DFT (PBE) run on La2Pd3IrGe4 (P4mm), Zn substituting for Ge (next to 2 Ir and 2 Pd), 12.5% Zn finished: density of states within about 0.4 eV of the Fermi level = 0.645 states/eV per atom
DFT (PBE) run on ordered In0.5Ga0.5As0.5Sb0.5 (11-20) surface (No. 160), 6.6 Å film finished: computed band gap = 0.37 eV
r2SCAN meta-GGA run on ordered Zr0.5Ti0.5O2 (001) surface (No. 4), 15.4 Å film finished: surface energy = 2.49 J/m2
PBE+D3 run on MgSnN2 (R3m), C substituting for N (next to 3 Mg and 1 Sn), 1 in 14 (remark: doubtful: it includes the strain energy of another functional's geometry) finished: substitution energy = 3.93 eV
DFT (PBEsol) run on N2ScY (No. 123) finished: lattice constant a = 3.315 Å, lattice constant c = 4.674 Å, density = 5.232 g/cm³, mean distance to the nearest neighbour = 2.337 Å, shortest distance between two atoms = 2.337 Å
GFN1-xTB (tight binding) run on C3Ge (No. 115) finished: volume = 8.6 Å³/atom
DFT (PBE) run on CsH6KO6Sn (No. 146) finished: transverse speed of sound in a polycrystal = 1.351 km/s, elastic Debye temperature = 196.8 K
r2SCAN meta-GGA run on Ta2W (No. 123), neutral v(Ta) defect (next to 8 W), 24-atom cell, W-rich finished: formation energy = 5.17 eV
DFT (PBE) run on ordered Ga0.5Al0.5Sb (No. 8) finished: density of states within about 0.2 eV of the Fermi level = 0.398 states/eV per atom
MACE-MPA-0+D3(BJ) (machine-learned potential) run on CCsNS (No. 62) finished: volume = 26.2 Å³/atom [experimental value: volume = 26.31 Å³/atom (diffraction)]
r2SCAN meta-GGA run on chalcopyrite CdGeAs2 (I-42d), (110) surface, 4.2 Å film finished: mean distance to the nearest neighbour = 2.412 Å, distance between the film's outermost nuclei = 3.241 Å, shortest distance between two atoms = 2.342 Å
PW91 run on MnAu2Al (Fm-3m), (110) surface, 9.0 Å film finished: work function = 4.44 eV
DFT (PBE) run on CuZnSe2 (R3m), (11-20) surface, 4.0 Å film finished: density of states within about 0.2 eV of the Fermi level = 0.915 states/eV per atom
DFT (PBE) run on Na2BrF (P4/mmm) finished: bulk modulus = 25 GPa
PBE+D3(BJ) run on HLiO (No. 129), atomically thin sheet, 5 layers finished: electron affinity = 1.04 eV
HSE06@PBE run on zinc-blende GaP (F-43m), (110) surface, 11.7 Å film finished: computed smallest direct gap = 2.492 eV [experimental value: bulk GaP (F-43m): smallest direct gap = 2.9 eV]
r2SCAN meta-GGA run on zincblende BiGa (No. 216), S(Bi) defect, 1 in 16 finished: substitution energy = -0.30 eV
MEAM (force field) run on face-centered cubic Pd (110) surface, 9.6 Å film finished: surface energy = 1.73 J/m2 [experimental value: Pd (fcc, Fm-3m): mean surface energy = 2.1 J/m²]
PET-OMat-S (machine-learned potential) run on CHfN3Zr3 (No. 47), W(Hf) defect, 1 in 4 finished: substitution energy = 3.93 eV
DFT-LDA run on ordered Cd0.75Hg0.25S0.25Te0.75 (No. 156) finished: formation energy = -0.35 eV/atom
revPBE run on KO (No. 189), N(O) defect (site 1 of 2), 1 in 18 (remark: doubtful: it includes the strain energy of another functional's geometry) finished: substitution energy = 2.93 eV
SCAN run on ordered Ba0.5Sr0.25Ca0.25SnO3 (No. 139) (remark: doubtful: it includes the strain energy of another functional's geometry) finished: formation energy = -2.49 eV/atom
r2SCAN meta-GGA run on NbP (No. 109), Se(P) defect, 5.56% Se finished: lattice constant a = 3.339 Å, lattice constant c = 11.50 Å, mean distance from the doped site to its 6 nearest neighbours = 2.594 Å, change in volume per atom = 0.631 %
r2SCAN meta-GGA run on rutile GeO2 (100) surface (No. 136), 13.3 Å film finished: ionization potential = 8.75 eV